* TiMoCoAl5 (P4/mmm): SevenNet-l3i5 (machine-learned potential) energy of formation -0.3 eV per atom
* Ge5Si3 (P3m1), -0.8% uniaxial strain along [11-20]: CHGNet 0.3.0 (machine-learned potential) (remark: without LO-TO splitting) top optical phonon 363 cm⁻¹
* Ga3Al2P4As (Cm), +3% uniaxial strain along [001], other dimensions held: PBEsol calculated smallest direct gap 1.569 eV
* rhombohedral NbRu (R-3m): PET-MAD-S 1.6 (machine-learned potential) (remark: doubtful: it relaxed to a cell whose proportions differ from the given one's by over 8%) energy of formation 0.0 eV per atom
* cubic Cu (copper) (Fm-3m): LDA bulk modulus 206 GPa [measured: bulk modulus = 140 GPa (cold-drawn)]
* monoclinic Pb3S5SeSn3 (Cm), -4.5% biaxial strain in the (001) plane: LDA mean in-plane stress, positive in tension -3.805 GPa
* tetragonal Ga3Re (P42/mnm): r2SCAN density of states within about 0.4 eV of the Fermi level 0.489 states/eV per atom
* rhombohedral N7Sc5Y2 (R-3m): WC density of states within about 0.4 eV of the Fermi level 0.045 states/eV per atom
* Sn2SSe, sheet, on the lattice of Ge2SSe: LDA electron affinity 3.5 eV
* orthorhombic AlNi2Sr2 (Fdd2): PBE largest spin moment on one atom 0.000 μB
* orthorhombic NbTe4W (Pmn21), -1.2% biaxial strain in the (100) plane: PBE density of states within about 0.4 eV of the Fermi level 0.361 states/eV per atom
* CuZnO2 (P3m1): MACE-MPA-0 (machine-learned potential) shear modulus (Hill average) 25.03 GPa, Young's modulus (Hill average) 70.49 GPa, elastic constant C11 170.9 GPa, elastic constant C12 123.9 GPa, elastic constant C13 97.71 GPa, elastic constant C33 172.4 GPa
* rhombohedral Ge5Si2Sn (R3m): PBE lattice constant a 4.092 Å, lattice constant c 40.28 Å, density 4.588 g/cm³, mean distance to the nearest neighbour 2.484 Å, shortest distance from Sn to its first shell of neighbours 2.586 Å, longest distance from Sn to its first shell of neighbours 2.620 Å
* monoclinic AuCl4Ga (C2/m): PBE+D3(BJ) mean electron mass 0.43 electron masses
* B20 rhodium silicide (P213): PBEsol bulk modulus 247 GPa
* tetragonal Al2LaO6Sc (I-42m), at 1.5 GPa: SCAN volume 10 Å³ per atom
* Au2Bi2SnSb (Pmm2): PBEsol energy of formation -0.1 eV per atom
* orthorhombic BaO6SrZr2 (Pmm2), +0.75% biaxial strain in the (001) plane: HSEsol calculated band gap 4.6 eV
* monoclinic AlB2In3N6 (Cm), at 2.5 GPa: PBEsol0 calculated smallest direct gap 2.458 eV
* ZrSiO4 (Cmmm): PBEsol volume 10 Å³ per atom [measured: ZrSiO4 (I41/amd): volume = 10.90 Å³/atom (diffraction)]
* SrFeCO2 (P4/mmm), -1.5% uniaxial strain along [001]: PW91+U volume 12 Å³ per atom
* demicheleite-(Cl) (bismuth sulfochloride) (Pnma), at 1.5 GPa: LDA mean electron mass 0.86 electron masses
* orthorhombic FeH6MgSn2 (Amm2): MACE-MPA-0 (machine-learned potential) energy of formation 0.2 eV per atom
* orthorhombic Ag3Pd3Sn2 (Pmm2): PET-OMat-S (machine-learned potential) energy of formation -0.3 eV per atom